First-principles data

With PBEsol+SOC, we obtain for intermetallic Zr3RuCd2 [P4/mmm] a density of states within about 0.2 eV of the Fermi level of 0.866 states/eV per atom.
Calculations on TlCl2Br [Cm] (at 3 GPa) with r2SCAN+D3(BJ) (remark: without LO-TO splitting) yield a highest zone-center phonon of 258 cm-1.
Calculations on intermetallic VZn3Cu2 [P4/mmm] with GGA-PBEsol (remark: doubtful) yield an electron-phonon coupling constant λ of 0.350.
Calculations on the cesium iridium sulfide CsIrS2 [R-3m] with PET-MAD-S 1.6 (machine-learned potential) yield a bulk modulus of 71 GPa.
With PBEsol+D3(BJ), we obtain for Cu2Ga2SeTe3 [C2] (remark: doubtful: it includes the strain energy of another functional's geometry) a formation energy of -0.20 eV/atom.
Calculations on the silver indium bismuth sulfide AgIn2BiS2 [I-4m2] with GGA-PBEsol yield a density of states within about 0.2 eV of the Fermi level of 0.169 states/eV per atom, a shear modulus (Hill average) of 12.34 GPa, a Young's modulus (Hill average) of 34.22 GPa, an elastic constant C11 of 75.39 GPa, an elastic constant C12 of 37.14 GPa and an elastic constant C13 of 43.79 GPa.
With r²SCAN, we obtain for InCl [Cmcm] (+0.75% biaxial strain in the (001) plane) (remark: without LO-TO splitting) a highest zone-center phonon of 133 cm-1.
With DD-PBE0+SOC, we obtain for the rubidium beryllium arsenide Rb4BeAs2 [R-3m] (fixed Cs4BeAs2 cell) a calculated band gap of 1.59 eV.
Calculations on intermetallic TiFe2Pb [Fm-3m] with LDA yield a volume of 13.4 Å³/atom.
Calculations on TiRhAg2 [I4/mmm] with GGA-PBEsol yield a volume of 15.3 Å³/atom.
With GGA-PBEsol, we obtain for the lanthanum zinc germanide LaZn2Ge2 [C2/m] a formation energy of -0.50 eV/atom.
Calculations on Al3InPAsSb2 [Amm2] with HISS yield a calculated smallest direct gap of 1.429 eV and a hole mass (harmonic mean over directions) of 0.229 m_e.
Calculations on intermetallic LaZnInGa2 [Imm2] with r2SCAN+SOC yield a density of states within about 0.2 eV of the Fermi level of 0.234 states/eV per atom.
Calculations on intermetallic Nb3Ir [Pm-3n] (+0.5% equibiaxial strain in (001)) with r²SCAN yield a lowest optical phonon at the zone centre (negative if imaginary) of 111.3 cm⁻¹.
Calculations on wurtzite GaN [P63mc] (-2.4% uniaxial strain along [1-100]) with WC yield a calculated band gap of 1.88 eV. When unstrained GaN (2H, P63mc) is measured, the band gap is 3.44 eV (direct).
With HSE06, we obtain for Cd3ZnTe2S2 [Pmm2] a volume of 28.5 Å³/atom.
Calculations on CaMg2Cu4 [I4/mmm] with HSE06 yield a calculated band gap of 0.00 eV.
With HSE06, we obtain for La4Ni2Zn2BC [I4/mmm] a formation energy of -0.21 eV/atom.
With r²SCAN, we obtain for Ba2LaNbO6 [I4/m] (-1.6% uniaxial strain along [100]) a lowest optical phonon at the zone centre (negative if imaginary) of -48.92 cm⁻¹.
With HSE06, we obtain for the yttrium scandium aluminum nitride YSc2AlN4 [R-3m] (-1.6% equibiaxial strain in (10-10)) a strain normal to the (10-10) plane of 1.069 %.
With GGA-PBEsol, we obtain for alpha-SnS [Pnma] (+1% biaxial strain in the (100) plane) (remark: doubtful: it relaxed to a cell whose proportions differ from the given one's by over 8%) an energy relative to the unstrained cell of 1.075 meV/atom and a mean in-plane stress, positive in tension of 0.872 GPa.
Calculations on VWSe3Te [P3m1] with rVV10 yield an elastic constant C13 of 12.78 GPa, an elastic constant C33 of 53.17 GPa, an elastic constant C44 of 11.20 GPa, a largest spin moment on one atom of 0.853 μB and a Poisson's ratio (Hill average) of 0.259.
Calculations on intermetallic SrCa3Pb6Ga2 [R3m] (fixed SrCa3Mg6Ga2 cell) with r²SCAN (remark: without LO-TO splitting) yield a highest zone-center phonon of 171 cm-1.
Calculations on chalcopyrite zinc germanium arsenide with HISS yield a volume of 22.3 Å³/atom. Measurements on it find a volume of 22.40 Å³/atom (diffraction).
With HSE06, we obtain for Ra3SrO4 [Cmmm] a calculated smallest direct gap of 3.083 eV.
Calculations on CsRbH2I4 [I422] with GW (G0W0@r2SCAN) yield a calculated smallest direct gap of 6.020 eV.
With HISS, we obtain for Ca3Pd2 [Immm] (remark: doubtful: it relaxed to a cell whose proportions differ from the given one's by over 8%) a volume of 27.0 Å³/atom.
With vdW-DF2, we obtain for the rubidium iron fluoride RbFeF6 [R-3m] (fixed RbRuF6 cell) a largest spin moment on one atom of 2.413 μB.
Calculations on CdZn3Te4 [P-4m2] (+0.8% biaxial strain in the (001) plane) with PBEsol+U yield a volume of 29.4 Å³/atom.
Calculations on InGa3As2Sb2 [Amm2] (at 6 GPa) with optB88-vdW yield a volume of 25.6 Å³/atom.
Calculations on C5P4 [R3c] (at 0.5 GPa) with HSE06+D3(BJ) yield a lowest optical phonon at the zone centre (negative if imaginary) of 40.14 cm⁻¹.
Calculations on ordered AlAs0.5Sb0.5 [Pmn21] with GGA-PBEsol yield a formation energy of -0.24 eV/atom.